Ba2MgTeO6 (space group Fm-3m) by HSEsol -> net spin moment 0.00 μB/atom
Li2Ge2O5(0 1 0) (space group Ccc2) by r2SCAN -> ionization potential (IP) 6.71 eV
AuSn11O24 (space group P2/m) by r2SCAN -> incompressibility 200 GPa
Ni7Ge4 (space group Cmcm) by r2SCAN -> volume 11.9 A^3/atom
ZnIn2SnSb4(2 1 1) (space group I-42m) by r2SCAN+rVV10 -> γ_surf 0.62 J/m2
BaPdP2O7(1 0 1) (space group Pnma) by r2SCAN -> γ_surf 0.70 J/m2
Hf2Ge(3 3 2) (space group I4/mcm) by r2SCAN+rVV10 -> γ_surf 2.39 J/m2
Eu3Ge5 (space group P-62m) by r2SCAN -> net spin moment 0.00 μB/atom
ZrRu3B(1 0 0) (space group Pm-3m) by RPA, on RPBE's structures -> E_ads^RPA(CO) -2.17 eV
Cu2HgSnTe4(1 0 2) (space group I-42m) by r2SCAN -> r2SCAN Ead(NH3) -1.05 eV
Ag9GaSe6 (space group P213) by r2SCAN+rVV10 -> heat of formation -0.22 eV atom⁻¹; vs expt.: Ag9GaSe6 (phase not stated): formation enthalpy -413.1 kJ/mol (298 K, EMF)
AgAsF6 (space group R-3) by DD-RSH-CAM -> calculated DD-RSH-CAM band gap 8.35 eV
Ba2LaAg5S6 (space group C2/m) by r2SCAN+rVV10 -> shear elastic modulus 24 GPa, Young modulus 63 GPa
Al2TiO5 (space group Cmc21) by r2SCAN+U -> calculated band gap Eg 3.88 eV
Ga24TiSi7C8N24 (space group Cm) by r2SCANh -> volume 11.1 A^3/atom
Cu4Mo5O17 (space group P-1) by r2SCAN -> electron effective mass for density of states calculations 5.57 m_e, valence-band DOS effective mass 5.29 m_e, smallest vertical gap to the next band up among states near the conduction band edge 0.01 eV, electron effective mass in the lightest direction 2.84 m_e, heaviest principal electron mass 17.86 m_e, absolute CBM offset between spin channels 0.00 eV
Sr2AgScO4 (space group P4/mmm) by HSE06 -> calculated smallest valence-to-conduction band separation at the same k-point 3.24 eV, calculated band gap in the presence of spin-orbit coupling 3.12 eV
PbY4N3 (space group P63/mmc), neutral N-site vacancy by r2SCAN -> vacancy-induced change in total magnetic moment 0.00 μ_B
BaGa2As2 (space group P21/c), interstitial H by r2SCAN, against HSE06's band edges -> E_f(H_i⁺, EF = E_VBM) 0.56 eV
Sm2O3 (space group Immm) by r2SCAN+rVV10 -> volume 17.2 A^3/atom; vs expt.: Sm2O3 (C2/m): volume 14.97 Å³/atom (diffraction)
VS3 (space group P21/m), scheme: MBD-FI, parts: layers by HSE06+TS (on r2SCAN+rVV10's structures) -> HSE06+TS exfoliation energy 27.74 meV Å⁻²
Be35PdO36 (space group Cm) by r2SCAN -> largest site-resolved magnetic moment 1.06 μ_B, μ_0M_s 0.00 T, energy by which FM order is favored over the best competing order -2 meV per magnetic atom
CuGeAsS (space group R3m) by r2SCAN -> volume 20.1 A^3/atom
YHf2N3 (space group P-3m1), (10-12) surface by r2SCAN (remark: on (10−12), C next to Y, H to N) -> r²SCAN co-adsorption energy of adjacent CH4 fragments 0.48 eV
delta-TaN by r2SCAN -> incompressibility 354 GPa; vs expt.: TaN (phase not stated): bulk modulus 288 GPa
Zr5Ga2C3 (space group R-3m), neutral Ga vacancy, Ga-rich by r2SCAN -> ΔEf 2.43 eV
ZrB4 (space group P4/mbm), non-spin-polarized by r2SCAN+rVV10 -> volume 9.3 A^3/atom
ZrWN2 (space group Pnma) by r2SCAN -> shear elastic modulus 159 GPa, Young modulus 405 GPa
ZnAlSbTe (space group R3m) by r2SCAN+rVV10 -> minimum site-exchange energy of two unlike atoms 0.44 eV
Ti2GaN MAX phase by r2SCAN -> degree of elongation of the equilibrium particle shape 1.41, Wulff shape flatness 1, area fraction of the dominant facet family in the Wulff shape 45 %, average surface energy γ_avg of the Wulff particle 2.008 J/m2, formation energy of a 5 nm nanoparticle -1.117 eV atom⁻¹, sphericity of the Wulff shape 0.93
Ni6InSi (space group P4/mmm) by LDA -> density ρ 9.29 g cm⁻³, ΔE vs. competing phases 23 meV atom⁻¹, total density of states (TDOS) at EF 1.00 per eV per atom
Ni2TiIn (space group Fm-3m) by PBEsol -> density ρ 8.46 g cm⁻³, ΔE vs. competing phases 24 meV atom⁻¹, total density of states (TDOS) at EF 0.91 per eV per atom